Compound	Space group	Case	Method	Remark	Atomic volume [Å^3/atom]	experiment
orthorhombic CrSb₂	Pnn2	-	CHGNet 0.3.0 (machine-learned potential)	-	22.7	CrSb2 (Pnnm): volume = 22.59 Å³/atom (diffraction)
rhombohedral MgSnO₂	R3̄m	-	SevenNet-0 (machine-learned potential)	-	12.2	-
hexagonal CrP	P6̄m2	-	PBE	-	12.3	CrP (Pnma): volume = 12.47 Å³/atom (diffraction)
theta-Ni₂Si	P6₃/mmc	at 10 GPa	GFN1-xTB (tight binding)	-	11.4	Ni2Si (P63/mmc) at ambient pressure: volume = 10.51 Å³/atom (diffraction)
B2 NiGa	Pm3̄m	-3% isotropic strain within the (110) plane	PBEsol	-	11.5	unstrained NiGa (Pm-3m): volume = 12.09 Å³/atom (diffraction)
monoclinic SiC	Cm	-	GFN1-xTB (tight binding)	doubtful: it relaxed to a cell whose proportions differ from the given one's by over 8%	11.2	SiC (R3m): volume = 10.35 Å³/atom (diffraction)
orthorhombic ordered Zr₀.₅Hf₀.₅Si	Pmmm	-	PET-OMAD-S (machine-learned potential)	-	17.3	-
alpha-quartz GeO2	P3221	-	PBEsol	-	13.6	volume = 13.54 Å³/atom (298 K, diffraction)
cubic ScSn₃Si₄	Pm3̄m	-0.75% isotropic strain within the (001) plane	PET-OMat-S (machine-learned potential)	-	21.9	-
hexagonal FeGe	P6/mmm	ferromagnetic (0001) planes stacked antiferromagnetically	PBEsol	-	13.8	FeGe (P213): volume = 12.89 Å³/atom (diffraction)
PbZnSe2	R3m	-	PET-MAD-S 1.6 (machine-learned potential)	-	29.9	-
tetragonal CaZnO₂	P4̄m2	-	SevenNet-l3i5 (machine-learned potential)	-	15.0	-
InAlAsSb	R3m	-	PET-MAD-S 1.6 (machine-learned potential)	-	28.9	-
Cu	Fm-3m	-	WC	-	11.2	volume = 11.58 Å³/atom (diffraction)
cubic Ir₃Ga	Pm3̄m	-	PBEsol	-	14.1	-
B4 MgO	-	-	PBEsol	-	11.8	MgO (Fm-3m): volume = 9.34 Å³/atom (diffraction)